At the PBEsol level, tetragonal WO₃ (P4/nmm) ((001)-plane biaxial strain: +1.5%) (remark: without LO-TO splitting) shows a maximum zone-center phonon frequency (no LO-TO splitting) of 976 cm^-1. At the PBE level, CO₂ (P6₂22) shows a volume of 8.3 Å³ per atom. As measured, CO2 (Pa-3) has a volume of 14.82 Å³/atom (150 K, diffraction). At the PBE level, RbLaOSe (Pmm2) shows a formation energy of -1.99 eV atom⁻¹. According to PBEsol+D3, TlAlPAs (R3m) has a lowest zone-centre optic mode frequency (negative when imaginary) of 44.60 cm^-1. At the GFN1-xTB (tight binding) level, Pt (Fm-3m) shows a volume of 17.3 Å³ per atom. Measurements on it find a volume of 15.08 Å³/atom (diffraction). At the LDA level, IrAgRuAl₉ (P4mm) shows a formation energy of -0.25 eV atom⁻¹. According to revPBE, TiW (Cmmm) (remark: doubtful: it includes the strain energy of another functional's geometry) has a total energy with respect to the P4/mmm structure of -151.1 meV atom⁻¹. According to PET-OMat-S (machine-learned potential), NbNi3 (Pm-3m) (at 7.5 GPa) has a longitudinal wave speed cL in a polycrystal of 5.784 km s⁻¹, a transverse acoustic velocity vT in polycrystalline form of 2.541 km s⁻¹ and a Debye characteristic temperature from elastic data of 371.9 K. According to LDA, HgZn₅S₆ (Pm) has a volume of 19.9 Å³ per atom. At the PBE level, a sheet of NbMoTe4 shows an average DOS within approximately ±0.2 eV of the Fermi level of 0.739 states/eV per atom and an in-plane ⟨Y2D⟩ of 55.14 N/m. According to rev-vdW-DF2, Hf₅ZrN₆ (P6̄m2) has an average DOS within approximately ±0.4 eV of the Fermi level of 0.252 states/eV per atom. According to GW (G₀W₀@PBE), half-Heusler HfNiSi ((001)-plane biaxial strain: +3%, cell clamped out of plane) has a theoretical minimum vertical band gap of 1.814 eV.